DFT results

At the GGA-PBEsol level, HfSc3N4 [Pm-3m] shows an average volume per atom of 11.1 A^3/atom. At the PET-MAD-S 1.6 (machine-learned potential) level, ordered Sc0.5In0.5N [R-3m] (+1.5% uniaxial deformation along [0001]) shows an E(ε) − E(0) of 3.038 meV per atom and a longitudinal stress in uniaxial tension (+) or compression (−) of 5.378 GPa. At the GW (G₀W₀@PBE) level, Ti2PdPtGeSi [Pmm2] shows a calculated band-gap energy of 1.07 eV. At the SevenNet-0 (machine-learned potential) level, HfZrGe2O8 [P-4m2] (remark: without LO-TO splitting) shows a highest optical phonon frequency at Γ of 695 cm-1. According to HSE06 hybrid DFT, ScAlSi2O7 [C2] (+1.5% biaxial (100) strain at constant perpendicular cell length) has a calculated band-gap energy of 6.42 eV. At the r2SCAN meta-GGA level, AgVSi2O6 [C2/c] shows a maximum site-projected spin moment of 1.860 Bohr magnetons. At the GFN1-xTB (tight binding) level, WMoS2Se2 [P3m1] (remark: without LO-TO splitting) shows a highest optical phonon frequency at Γ of 419 cm-1. According to GGA-PBE, ScPb2TaO6 [Pmm2] (Pmm2 configuration, 67% heteroatomic pairs) has a me* of 0.31 m_0. According to GGA-PBE, rutile MoO2 [P42/mnm] (+2.4% uniaxial deformation along [001]) has a cell length a of 4.629 Å, a unit cell dimension c of 3.273 Å, a mass per unit volume of 6.058 g/cm³, an average distance from each atom to its closest neighbor of 2.007 Å, a minimum distance from Mo to its nearest neighbors of 2.007 Å and a longest Mo bond length in the first coordination shell of 2.069 Å. When unstrained MoO2 (P42/mnm) is measured, a = 4.847, c = 2.814 Å (diffraction). When unstrained MoO2 (monoclinic (distorted rutile), P21/c) is measured, the density is 6.5 g/cm³. At the MACE-MPA-0 (machine-learned potential) level, ordered Sn0.5Ge0.5Se [R-3m] shows an average volume per atom of 25.0 A^3/atom. At the GGA-PBEsol level, Sr2ZrTiO6 [I4/m] shows a calculated lowest direct band-gap energy E_dir of 2.737 eV. According to revTPSS, Cs2ZrPCl [P-6m2] (remark: doubtful: it includes the strain energy of another functional's geometry) has a ΔEf of -0.77 eV per atom. According to DFT-LDA, 4H-Ge [P63/mmc] has an average volume per atom of 21.8 A^3/atom. Experimentally, Ge (Fd-3m) has a volume of 22.64 Å³/atom (298 K, diffraction). At the rev-vdW-DF2 level, a two-dimensional (2D) nanosheet of WMoSe3Te (+0.75% uniaxial strain along the shortest lattice vector) (remark: doubtful) shows an E_vac − E_CBM of 4.16 eV. At the GGA-PBE level, CrNbO4 [Cmmm] shows a B0 of 209 GPa. In experiments on CrNbO4 (alloy, P42/mnm), the bulk modulus is 180 GPa. According to optB88-vdW, BiAsSeTe2 [R3m] has a Hill shear modulus of 18.95 GPa, a polycrystalline Young's modulus (Hill) of 47.29 GPa, an elastic tensor component C11 of 78.27 GPa, an elastic tensor component C12 of 19.18 GPa and an elastic tensor component C13 of 19.62 GPa. At the optB88-vdW level, fcc Ag shows a density of states within about 0.2 eV of the Fermi energy of 0.272 states/eV per atom, an average vF of 14.06 10⁵ m/s, a Hill shear modulus of 27.58 GPa, a polycrystalline Young's modulus (Hill) of 75.67 GPa, an elastic tensor component C11 of 118.0 GPa and an elastic tensor component C12 of 88.43 GPa. Experimentally, Ag (Fm-3m) has a shear modulus of 30 GPa (polycrystal, annealed, commercial purity), a Young's modulus of 80 GPa (bulk), a C11 of 123 GPa and a C12 of 91.5 GPa (single crystal, 293 K, ultrasonic). At the RPBE level, ordered Sc0.75In0.25N [P4/mmm] shows a calculated band-gap energy of 0.42 eV. According to GGA-PBE, NaFeF3 [Cmcm] (in the ferromagnetic phase) has a calculated band-gap energy of 0.18 eV. According to GGA-PBE, La2MnTiS6 [Fm-3m] has a ΔEf of -1.41 eV per atom. At the GGA-PBE level, WPdSi [Pnma] (+2% biaxial (001) strain at constant perpendicular cell length) shows a density of states within about 0.4 eV of the Fermi energy of 0.512 states/eV per atom, an E(ε) − E(0) of 14.01 meV per atom and an average in-plane stress (σxx + σyy)/2 (tensile > 0) of 7.232 GPa. At the MEAM (force field) level, Mn3Fe5 [Cmm2] shows a lowest optical-branch frequency at the BZ center (negative for an imaginary mode) of 40.93 cm-1. According to PBEsol+D3, Si3As4 [P31c] has a calculated band-gap energy of 0.25 eV. At the GGA-PBE level, Li2TaVO6 [R3] shows an average volume per atom of 10.3 A^3/atom. According to GGA-PBE, SnSi5Ge6 [C2] (+2% biaxial strain in the (010) plane) (remark: doubtful: the gap is so narrow that the bands may be inverted) has a me* of 0.14 m_0. According to GGA-PBEsol, SnSi6Ge7 [R3] ((0001) biaxial strain, ε = -0.8%) has an average volume per atom of 22.0 A^3/atom. According to GGA-PBEsol, HfZr3N4 [C2/m] (+2.4% uniaxial strain along [100]) has a cell length a of 13.96 Å, a b of 3.281 Å, a unit cell dimension c of 10.55 Å, a mass per unit volume of 8.928 g/cm³, an average distance from each atom to its closest neighbor of 2.253 Å and a minimum distance from Hf to its nearest neighbors of 2.229 Å. At the GGA-PBE level, a two-dimensional (2D) nanosheet of BiSbS3 shows a me* of 0.18 m_0. According to PBE+D3(BJ), WTiO4 [P-6m2] (on the lattice of WMoO4) has an average distance from each atom to its closest neighbor of 2.012 Å and an average nearest-neighbor distance at the 6-coordinate Ti site of 1.984 Å. At the GGA-PBEsol level, KMn2As2 [I4/mmm] (remark: not the ground state) shows a magnetic moment per atom of 0.75 μ_B/atom. According to PET-MAD-S 1.6 (machine-learned potential), AuAlSb4O12 [P2/m] (+1.6% biaxial (010) strain at constant perpendicular cell length) has an E(ε) − E(0) of 5.269 meV per atom and an average in-plane stress (σxx + σyy)/2 (tensile > 0) of 4.253 GPa. According to GGA-PBE, ordered Hf0.25Zr0.75S2 [I-42m] has a ΔEf of -1.45 eV per atom.